| formula | space group | case | theory | remark | result | experiment |
|---|---|---|---|---|---|---|
| CsLuTe2 | P63/mmc | (11-20) facet, 11.0 Å film | MS1 | - | E_vac − E_CBM 2.3 eV | - |
| Sn4SSe7 | - | Sb substituting for Se (site 7 of 7) in a sheet, 1 in 21 | DFT (PBEsol) | doubtful | ΔE_sub 1.6 eV | - |
| Rb3HCl2 | P-3m1 | (10-10) surface, 11.7 Å film | HSE12 | - | calculated direct gap Eg,dir 3.777 eV | - |
| Au2Cu4Sn3Bi3 | P3m1 | - | hybrid DFT (HSE06) | - | density of states within about 0.4 eV of the Fermi energy 0.371 states/eV per atom | - |
| Pb7S6Se | R-3 | neutral S vacancy, 28-atom cell, from the pure elements | hybrid DFT (HSE06) | doubtful: it includes the strain energy of another functional's geometry | defect formation energy 2.4 eV | - |
| MnPd4Cu3 | P4/mmm | Ag incorporated on the Cu sublattice (site 2 of 3), 1 in 12 | DFT (PBEsol) | not the ground state | density of states within about 0.4 eV of the Fermi energy 0.488 states/eV per atom; spin polarisation near the Fermi level 11.42 %; net μ_spin per cell 18.28 Bohr magnetons; largest local magnetic moment (spin contribution) 3.920 Bohr magnetons | - |
| H6CoN2Cl2 | Imma | - | DFT (r2SCAN) | - | largest local magnetic moment (spin contribution) 2.505 Bohr magnetons | - |
| Hf4AuC2P | P-6m2 | - | PET-OMAD-S (machine-learned potential) | - | B0 170 GPa | - |
| NbRh | P4/mmm | Sc substituting for Nb, 1 in 16 | DFT (r2SCAN) | doubtful | ΔE_sub -0.6 eV | - |
| CrAuF6 | R-3 | - | PBEsol+SOC | doubtful: the moment doesn't fit the electron count, so bands are partly filled on this k-mesh | largest local magnetic moment (spin contribution) 2.191 Bohr magnetons; magnitude of the largest atomic orbital magnetic moment 0.355 Bohr magnetons | - |
| Mn6In3GaAl2 | Cm | - | DFT (PBEsol) | - | formation energy per atom 0.1 eV atom⁻¹ | - |
| Ba3Mn2WO9 | P-3m1 | neutral Li interstitial defect, 30-atom cell | DFT (r2SCAN) | - | net μ_spin per cell 17 Bohr magnetons; largest local magnetic moment (spin contribution) 3.744 Bohr magnetons | - |
| Rh3Ga4 | R-3m | neutral Rh vacancy (14-fold site), 28-atom cell, Rh-rich | hybrid DFT (HSE06) | doubtful: it includes the strain energy of another functional's geometry | defect formation energy 1.8 eV | - |
| CdHgZnS3 | Pmm2 | In incorporated on the Zn sublattice (site 2 of 2), 1 in 4 | DFT (r2SCAN) | - | ΔE_sub 1.1 eV | - |
| RbNbS3 | Cmc21 | - | DFT-LDA | doubtful: the cells may differ in a second way, such as a distortion that only some of them made, so their differences needn't come from the stated change | calculated band-gap energy 0.0 eV | - |
| BaNi2Cu3 | Cmcm | neutral O interstitial, 24-atom cell | DFT (r2SCAN) | - | largest displacement of a host atom 0.224 angstrom | - |
| ordered Si0.5Ge0.5 | P63mc | neutral Si vacancy (site 2 of 3), 36-atom cell | DFT (PBEsol) | doubtful | net μ_spin per cell 0.219 Bohr magnetons; largest local magnetic moment (spin contribution) 0.018 Bohr magnetons | - |
| PtAg3 | Pm-3m | (311) surface, 3.6 Å film | PET-MAD-S 1.6 (machine-learned potential) | - | E_surf 1.3 J m⁻² | - |
| TlCdAsBr6 | P312 | - | DFT-LDA | - | hole conductivity effective mass (directional harmonic mean) 1.565 m_0 | - |
| CaBi2ZrO6 | R3 | neutral Bi vacancy (site 1 of 2), 30-atom cell, from the pure elements | r2SCAN+rVV10 | - | defect formation energy 5.2 eV | - |
| Ag2ZnSiO4 | Pc | - | hybrid DFT (HSE06) | - | cell length a 5.472 angstrom; unit-cell parameter b 5.543 angstrom; lattice constant c 8.817 angstrom; D_calc 5.863 g/cm³; nearest-neighbor distance averaged over all atoms 1.855 angstrom; β (conventional cell) 127.8 ° | a = 5.42 Å (powder X-ray diffraction, on the paper's own axes) |
| Pd4NiAlP | P4/mmm | neutral Ni vacancy, 28-atom cell | hybrid DFT (HSE06) | - | density of states within about 0.4 eV of the Fermi energy 0.178 states/eV per atom | - |
| α-Ga4GeO8 | C2/m | Se substituting for O (next to 1 Ga and 2 Ge), 1 in 24 | CAM-B3LYP | - | calculated largest eigenvalue gap in the neighborhood of the Fermi level 6.347 eV; calculated E_LUMO − E_HOMO 6.347 eV | - |
| Pb3Zr2TiO9 | Amm2 | neutral Zr vacancy, 30-atom cell | optB88-vdW | doubtful | calculated largest eigenvalue gap in the neighborhood of the Fermi level 1.294 eV | - |
| TaNbW6 | Imm2 | (010) surface, 11.2 Å film | DFT (r2SCAN) | - | density of states within about 0.2 eV of the Fermi energy 0.555 states/eV per atom | - |
| In5AlN2As4 | P3m1 | - | DFT (PBEsol) | - | density of states within about 0.4 eV of the Fermi energy 0.102 states/eV per atom | - |
| Nb4N5 | I4/m | (110) facet, 4.8 Å film | PET-OMat-S (machine-learned potential) | - | E_surf 1.9 J m⁻² | - |
| Ti3Ta2Al2C3 | R3m | neutral C vacancy (site 3 of 3), 40-atom cell | DFT (r2SCAN) | - | density of states within about 0.4 eV of the Fermi energy 0.410 states/eV per atom | - |
| V2Ru2Ga | Cmcm | (110) facet, 5.9 Å film | hybrid DFT (HSE06) | - | electron work function 3.7 eV | - |
| Ca2PtAu | P4/mmm | (110) facet, 7.4 Å film | optB88-vdW | doubtful | density of states within about 0.2 eV of the Fermi energy 0.325 states/eV per atom | - |
| TaWMo2S8 | Pm | neutral S vacancy (site 4 of 8), 24-atom cell, from the pure elements | rVV10 | - | defect formation energy 3.4 eV | - |
| LaGa4Al | Cmcm | (110) facet, 12.9 Å film | hybrid DFT (HSE06) | - | electron work function 3.3 eV | - |